DFT results

1. BaPbBr (space group R-3m): vdW-DF-cx average volume per atom 37 Å3/atom
2. B2NSb (space group P3m1): r²SCAN+rVV10 average volume per atom 14 Å3/atom
3. Li3AgLu4Te8 (space group P-3m1): DFT (r2SCAN) average volume per atom 28 Å3/atom
4. SbTeO (space group I4/mmm): DFT (r2SCAN) average volume per atom 22 Å3/atom
5. Hf3Zr2TiAu6 (space group Cmm2): DFT (PBEsol) average volume per atom 19 Å3/atom
6. Li2RaSiSe4 (space group I-42m): PET-MAD-S 1.6 (machine-learned potential) average volume per atom 27 Å3/atom
7. BeMg3S2Se2 (space group R3m), (10-10) in-plane biaxial strain of -1.5%: PET-OMAD-S (machine-learned potential) average volume per atom 22 Å3/atom
8. Zr2CoNi (space group Amm2), -3% uniaxial strain along [001]: DFT (PBEsol) average volume per atom 16 Å3/atom
9. Ag3PS4 (space group Pmn21): PET-OMat-S+D3(BJ) (machine-learned potential) average volume per atom 21 Å3/atom [experimental value: volume 21.32 Å³/atom (diffraction)]
10. LuAg5 (space group C2/m): DFT (r2SCAN) average volume per atom 19 Å3/atom
11. MgZrAu (space group P-62m): SevenNet-l3i5 (machine-learned potential) average volume per atom 20 Å3/atom
12. HgAl4P4Te (space group R3m): DFT (r2SCAN) average volume per atom 23 Å3/atom
13. TiMoMgC (space group P63mc): HISS average volume per atom 14 Å3/atom
14. ordered Cd0.5Hg0.5S (space group Pna21), (001) in-plane biaxial strain of -1.5%: Stillinger-Weber (force field) average volume per atom 24 Å3/atom
15. Pd4Cu3Ga (space group I4/mmm): DFT (PBEsol) average volume per atom 13 Å3/atom
16. Ru2NiCuAl2 (space group P4mm), +1% uniaxial strain along [100]: DFT (PBEsol) average volume per atom 13 Å3/atom
17. Ir8Cu (space group I4/mmm): DFT (PBEsol) average volume per atom 14 Å3/atom
18. InAl2BN4 (space group Cm): MACE-MPA-0 (machine-learned potential) average volume per atom 11 Å3/atom
19. Pt2CoNiAl6 (space group Pm), (001) in-plane biaxial strain of +3%: DFT (PBEsol) average volume per atom 15 Å3/atom
20. CV2 (space group P-3m1): DFT (r2SCAN) average volume per atom 11 Å3/atom [experimental value: CV2 (Pbcn): volume 10.99 Å³/atom (diffraction)]
21. MgAg2GeSe4 (space group I-42m): DFT (r2SCAN) average volume per atom 26 Å3/atom
22. KSrHfNbO6 (space group F-43m): hybrid DFT (HSE06) average volume per atom 13 Å3/atom
23. U2Cu2In (space group P4/mbm): MACE-MPA-0 (machine-learned potential) (remark: not the ground state) average volume per atom 20 Å3/atom
24. ordered LaAs0.5Sb0.5 (space group Imma): PET-OMAD-S (machine-learned potential) average volume per atom 32 Å3/atom